{"formula": "CsCdBr3", "sg": "P63/mmc", "case": "(10-10) surface, 13.2 Å film", "xc": "HSE06@PBE", "theoretical smallest direct gap [eV]": 4.170, "lab value": "bulk CsCdBr3 (P63/mmc): optical gap 4.1 eV (experimental value quoted from earlier work)"}
{"formula": "MoSeTe", "sg": "P63mc", "case": "sheet, 2 layers", "xc": "PBE0@PBE", "theoretical smallest direct gap [eV]": 2.120}
{"formula": "zinc-blende SiC (110)", "case": "6.2 Å thick hydrogen-passivated film", "xc": "HSE06@PBE", "theoretical smallest direct gap [eV]": 3.446, "lab value": "bulk SiC (cubic, F-43m): smallest direct gap 6.0 eV (300 K)"}
{"formula": "InAl2N3 (11-20)", "sg": "P3m1", "case": "8.1 Å slab", "xc": "HSE06@PBE", "theoretical smallest direct gap [eV]": 2.135}